CrNaSe₂ (P3̄m1), pressurized to 1.5 GPa; DFT (PBEsol); change in volume: -2.633 %
Cu₂PbGeO₄ (I222); MACE-MPA-0 (machine-learned potential); lowest optical phonon at the zone centre (negative if imaginary): -44.39 cm⁻¹
Pd₄Os₃ (C2/m), constrained to the Fe₃Pd₄ lattice; DFT-LDA; density of states within about 0.2 eV of the Fermi level: 1.004 states/eV per atom
AlGaO₃ (Cmc2₁); r2SCAN+D3(BJ); calculated band gap: 3.82 eV; vs measured: AlGaO3 (alloy, R-3c): band gap 6.45 eV (film, XPS energy-loss onset)
Cd₃Mn₂Zr (P4/mmm); DFT (PBEsol); volume: 18.0 Å³/atom
MnS (I4̄m2); HSE06 hybrid DFT (remark: doubtful); hole mass (harmonic mean over directions): 0.927 m_e
Mn₄NbTi₃ (Fmmm); r2SCAN meta-GGA (remark: doubtful: it includes the strain energy of another functional's geometry); energy of formation: -0.05 eV/atom
Al₅NiCoTi₄ (Pm), biaxially strained by -3% in the (010) plane, cell otherwise fixed; EAM (force field) (remark: doubtful: it relaxed to a cell whose proportions differ from the given one's by over 8%); energy relative to the unstrained cell: 14.80 meV/atom; mean in-plane stress, positive in tension: -5.450 GPa
Zn₂CuAu (Pmmn); DFT-LDA; density of states within about 0.2 eV of the Fermi level: 0.277 states/eV per atom
ordered HfS₁.₅Te₀.₅ (P3m1); vdW-DF3-opt2; volume: 23.7 Å³/atom
FeMg₆S₆O₂ (I4/mmm); PET-OMat-S (machine-learned potential); volume: 16.9 Å³/atom
β-WSi₂; DFT (PBEsol); reflectance at 589 nm: 54.71 %; refractive index at 589 nm: 5.274; extinction coefficient at 589 nm: 2.687; refractive index at 193 nm: 2.332; extinction coefficient at 193 nm: 3.647; vs measured: WSi2 (C11b, I4/mmm): refractive index 3.369 (single crystal, at 400 nm, along c, reflectivity and ellipsometry)
LaCrCl2F4 (I4/mmm), +2% biaxial strain in the (001) plane; DFT (PBEsol); volume: 23.2 Å³/atom
AuPSe₂ (Pm); r2SCAN+D3(BJ); density: 6.531 g/cm³; mean distance to the nearest neighbour: 2.227 Å; lattice constant a: 5.432 Å; lattice constant b: 3.429 Å; lattice constant c: 5.683 Å; β of the conventional cell: 112.0 °
β-ZrSi (Cmcm), +1.5% uniaxial strain along [100]; r2SCAN meta-GGA; longest distance from Si to its first shell of neighbours: 2.931 Å; mean transverse strain: -0.395 %
MnMgTeO₆ (P312); r2SCAN meta-GGA (remark: not the ground state); lowest optical phonon at the zone centre (negative if imaginary): 186.5 cm⁻¹
Cu₂USi₂ (I4/mmm); r2SCAN meta-GGA; volume: 15.8 Å³/atom; vs measured: volume 15.75 Å³/atom (diffraction)
Ni₉Pt₂Co (P4/mmm), +1.6% [100] uniaxial strain; SevenNet-0 (machine-learned potential); energy relative to the unstrained cell: 0.952 meV/atom; uniaxial stress, positive in tension: 1.679 GPa
GaHg₂CsTe₄ (I222), constrained to the CsHg₂InTe₄ lattice; DD-r2SCANH; calculated band gap: 2.31 eV
NiCoAs (F4̄3m); DFT-LDA (remark: doubtful: it includes the strain energy of another functional's geometry); energy of formation: -0.18 eV/atom
Pt2ZnSi2 (P-3m1), at 8 GPa; HSE06 hybrid DFT; volume: 14.8 Å³/atom
Pd₆FeHf (P4/mmm), -2.4% isotropic strain within the (001) plane; r2SCAN+rVV10; net moment: 0.55 μB/atom
Mo₆Ta₅Nb (Immm), +5.4% shear, axes [001] and [010]; HSE06 hybrid DFT; density of states within about 0.4 eV of the Fermi level: 0.619 states/eV per atom
CuCrO2 (P63/mmc), +1.5% biaxial strain in the (0001) plane; TM; net moment: 0.75 μB/atom